When WPt5 (R32) is calculated with r²SCAN, the N(E) within ~0.2 eV of EF is 0.830 states/eV per atom, the Hill-averaged shear modulus GH is 87.82 GPa, the Young's modulus E in the Hill approximation is 239.8 GPa, the elastic modulus C11 is 435.3 GPa, the elastic modulus C12 is 236.4 GPa and the elastic modulus C13 is 219.9 GPa.

We ran GGA-PBEsol on the (010) surface of SrCaAuAl (Amm2) (8.7 Å film) and found that its N(E) within ~0.2 eV of EF is 0.846 states/eV per atom.

We ran optPBE-vdW on IrSi (P21/c) and found that its N(E) within ~0.2 eV of EF is 0.114 states/eV per atom.

When a NiSe2(001) slab (I41/amd) (slab thickness = 9.7 Å) is calculated with GGA-PBEsol, the N(E) within ~0.2 eV of EF is 0.534 states/eV per atom.

When a Ru2Co2NiAl5(010) slab (Amm2) (slab thickness = 8.1 Å) is calculated with r²SCAN, the N(E) within ~0.2 eV of EF is 0.471 states/eV per atom, the DOS spin polarization near EF is 14.74 % and the maximum local spin moment is 1.423 Bohr magnetons.

We ran GGA-PBEsol on the (001) surface of Hf2TaNbGe2 (Immm) (14.7 Å film) and found that its N(E) within ~0.2 eV of EF is 0.584 states/eV per atom.

We ran GGA-PBEsol on a Mg2Y2Cu(110) slab (Ibam) (slab thickness = 11.5 Å) and found that its N(E) within ~0.2 eV of EF is 1.129 states/eV per atom.

We ran r²SCAN on the (001) surface of Y2C (Fd-3m) (7.7 Å film) and found that its N(E) within ~0.2 eV of EF is 0.590 states/eV per atom.

When PrMn2Ge2 (I4/mmm) is calculated with r²SCAN, the N(E) within ~0.2 eV of EF is 0.715 states/eV per atom, the DOS spin polarization near EF is 12.40 % and the maximum local spin moment is 3.931 Bohr magnetons. When PrMn2Ge2 (I4/mmm) is measured, the ordered moment is 2.8 μB (for Mn, 2 K, neutron diffraction).

When a BiTeS2O(100) slab (P4/nmm) (slab thickness = 11.8 Å) is calculated with DFT-LDA, the N(E) within ~0.2 eV of EF is 0.286 states/eV per atom.

When CoPtNi2 (I4/mmm) is calculated with optB88-vdW, the N(E) within ~0.2 eV of EF is 1.307 states/eV per atom, the Fermi velocity averaged over the Fermi surface is 2.698 10⁵ m/s, the DOS spin polarization near EF is -67.63 % and the maximum local spin moment is 1.715 Bohr magnetons.

We ran DFT-LDA on an Ag8Ge(100) slab (I4/mmm) (slab thickness = 4.3 Å) (remark: doubtful) and found that its N(E) within ~0.2 eV of EF is 0.410 states/eV per atom.